We ran PET-OMAD-S (machine-learned potential) on NaYS2 (R-3m) and found that its G_H is 32.07 GPa, its polycrystalline Young's modulus (Hill) is 78.49 GPa, its c11 is 104.1 GPa, its c12 is 28.12 GPa, its c13 is 23.87 GPa and its c33 is 73.14 GPa.
We ran PBEsol on Al2AsSb (P-4m2, tetragonal) (biaxially strained by -2% in the (001) plane) and found that its mean atomic volume is 25.4 Å^3/atom.
We ran PBEsol on BeZn2S3 (P3m1, trigonal) (biaxially strained by +1% in the (10-10) plane) (remark: without LO-TO splitting) and found that its ω_max(Γ) is 575 cm^-1.
We ran PET-MAD-S 1.6 (machine-learned potential) on HfTiNbN3 (I4mm, tetragonal) and found that its E_form is -1.70 eV/atom.
We ran GFN1-xTB (tight binding) on carborundum (SiC) (P-6m2, hexagonal) and found that its mean atomic volume is 16.0 Å^3/atom. In the lab, SiC (24-layer polytype, R3m) shows a volume of 10.37 Å³/atom (diffraction).
When MgZn2O3 (I-4m2) (+1.5% uniaxial strain along [001]) is calculated with PBE+D3(BJ), the electron band mass is 0.23 m₀.
When zincblende gallium monoarsenide (+0.75% [110]/[001] shear strain) is calculated with PBE+D3(BJ), the hole effective mass m_h* harmonically averaged over directions is 0.069 m₀, the strain energy is 0.221 meV per atom and the tangential stress is 0.408 GPa. Experiment gives unstrained GaAs (F-43m) a hole mass of 0.45 m_e (300 K).
We ran HSE06@PBE on MgZnO2 (P-4m2, tetragonal) (biaxially strained by +0.8% in the (100) plane) and found that its calculated min. direct gap is 3.669 eV. In experiments on MgZnO2 (alloy, P63mc), the band gap is 4.5 eV (film).
When tungsten aluminium boride MAB phase is calculated with PET-OMAD-S (machine-learned potential), the G_H is 148.8 GPa, the polycrystalline Young's modulus (Hill) is 364.7 GPa, the Voigt-Reuss-Hill Poisson ratio ν_VRH is 0.225, the polycrystalline P-wave velocity is 6.272 km s⁻¹, the polycrystalline shear wave velocity is 3.735 km s⁻¹ and the Debye temperature Θ_D from the average sound velocity is 545.4 K.
We ran PBEsol on YHg (Pm-3m) (on the lattice of YZn) and found that its near-Fermi-level density of states (DOS, window half-width ≈ 0.2 eV) is 1.106 states/eV per atom and its average Fermi velocity is 3.490 10⁵ m/s.
We ran PET-OMAD-S (machine-learned potential) on NbP (I41md) and found that its c44 is 91.18 GPa, its Voigt-Reuss-Hill Poisson ratio ν_VRH is 0.276, its polycrystalline P-wave velocity is 6.753 km s⁻¹, its polycrystalline shear wave velocity is 3.757 km s⁻¹ and its Debye temperature Θ_D from the average sound velocity is 498.9 K. In experiments on it, the C44 is 109 GPa (tetragonal non-centrosymmetric, single crystal, 77 K, ultrasound pulse-echo).
When Ca2ZnP2 (I4/mmm, tetragonal) is calculated with PET-OMat-S (machine-learned potential), the E_form is -0.87 eV/atom.
We ran PBEsol on Al2BP3 (I-4m2) (+0.5% uniaxial strain along [100]) (remark: without LO-TO splitting) and found that its ω_max(Γ) is 638 cm^-1.
We ran HSE06@PBE on spinel HgAl2S4 and found that its calculated min. direct gap is 2.492 eV.
When Ag (Fm-3m) is calculated with r²SCAN, the near-Fermi-level density of states (DOS, window half-width ≈ 0.2 eV) is 0.257 states/eV per atom, the average Fermi velocity is 14.73 10⁵ m/s, the ħω_p (directional average) is 9.342 eV and the direction-averaged ρλ is 8.487 10⁻¹⁶ Ω m². Experimentally, it has a plasma energy of 9.2 eV (Drude fit with constant interband permittivity).
We ran PET-OMat-S (machine-learned potential) on CdZn2S2Se (I-4m2, tetragonal) and found that its mean atomic volume is 23.2 Å^3/atom.
When antifluorite Mg2Sn (Fm-3m) (+2% biaxial strain in the (001) plane, other dimensions held) is calculated with PET-OMat-S (machine-learned potential), the strain energy is 5.192 meV per atom and the mean in-plane normal stress in the tension-positive convention is 1.651 GPa.
When Ti2NbCN2 (P3m1) is calculated with PBE, the near-Fermi-level density of states (DOS, window half-width ≈ 0.2 eV) is 0.365 states/eV per atom.
When YAg (Pm-3m, cubic) is calculated with PET-OMAD-S (machine-learned potential), the G_H is 27.64 GPa, the polycrystalline Young's modulus (Hill) is 72.99 GPa, the c11 is 92.87 GPa, the c12 is 55.18 GPa, the c44 is 35.73 GPa and the Voigt-Reuss-Hill Poisson ratio ν_VRH is 0.320. Experimentally, it has a C11 of 102.4 GPa (300 K, experiment quoted from Morris et al. 2004), a C12 of 54 GPa (300 K, experiment quoted from Morris et al. 2004) and a C44 of 37.2 GPa (300 K, experiment quoted from Morris et al. 2004).
We ran RPBE on rhombohedral perovskite potassium metaniobate (biaxially strained by -1.5% in the (0001) plane) and found that its mean atomic volume is 13.6 Å^3/atom. As measured, unstrained KNbO3 (P4mm) has a volume of 12.98 Å³/atom (diffraction).
When frankdicksonite (barium difluoride) (pressure: 2.5 GPa) is calculated with PBEsol, the calculated min. direct gap is 6.998 eV. When BaF2 (fluorite, Fm-3m) at ambient pressure is measured, the smallest direct gap is 11.0 eV (single crystal, Γ15-Γ1 interband transition, above exciton peak, reflection spectra).
We ran PBEsol on AgIn (P3m1, trigonal) and found that its mean atomic volume is 20.4 Å^3/atom.
We ran r²SCAN on fcc Ir (Fm-3m) (at 2.5 GPa) and found that its λ is 0.420 and its electronic mean free path ℓ at 300 K is 8.796 nm. Measurements on Ir (Fm-3m) at ambient pressure find an electron–phonon coupling constant of 0.34 (by McMillan's formula, inverted McMillan formula from Tc and the Debye temperature).
When rubidium hexachloroplumbate(IV) (Rb2PbCl6) (Fm-3m, cubic) is calculated with HSE06@PBE, the calculated bandgap energy is 2.40 eV.
We ran PET-OMAD-S (machine-learned potential) on InBAs2 (P-4m2, tetragonal) and found that its incompressibility is 77 GPa.
We ran PET-OMAD-S (machine-learned potential) on elemental barium-I and found that its mean atomic volume is 58.1 Å^3/atom. Experiment gives it a volume of 63.44 Å³/atom (300 K, diffraction).
When AlBP2 (R3m, rhombohedral) is calculated with PBEsol on HSE06 bands + SOC (remark: doubtful), the electron mobility parallel to c at 300 K is 593.9 cm²/(V s), the electron mobility along the stress direction at 300 K is 593.9 cm²/(V s), the μ_p at 300 K (isotropic average) is 272.1 cm²/(V s), the hole mobility in the ab plane at 300 K is 365.1 cm²/(V s), the hole mobility parallel to c at T = 300 K is 86.10 cm²/(V s) and the hole mobility parallel to the applied stress at 300 K is 86.10 cm²/(V s).
We ran LDA on β-BaCu2S2 and found that its calculated min. direct gap is 0.425 eV. When BaCu2S2 (α, Pnma) is measured, the band gap is 2.3 eV.
We ran PBEsol on InB2P2As (P3m1, trigonal) and found that its D_calc is 4.693 g/cm3, its nearest-neighbor distance averaged over all atoms is 2.094 angstrom, its unit-cell parameter a is 3.493 angstrom, its unit cell dimension c is 9.154 angstrom and its average nearest-neighbor distance at the 4-coordinate B site is 2.087 angstrom.
We ran PET-OMAD-S (machine-learned potential) on Sn7Si (P-43m, cubic) and found that its polycrystalline P-wave velocity is 3.504 km s⁻¹, its polycrystalline shear wave velocity is 1.798 km s⁻¹ and its Debye temperature Θ_D from the average sound velocity is 187.6 K.
We ran LDA on HgMgS2 (R3m) and found that its hole effective mass m_h* harmonically averaged over directions is 0.243 m₀, its G_H is 16.63 GPa, its polycrystalline Young's modulus (Hill) is 45.88 GPa, its c11 is 94.65 GPa and its c12 is 55.16 GPa.
When B2NP (I-42d, tetragonal) (biaxially strained by +1% in the (110) plane) is calculated with vdW-DF-C09, the hole effective mass m_h* harmonically averaged over directions is 0.638 m₀.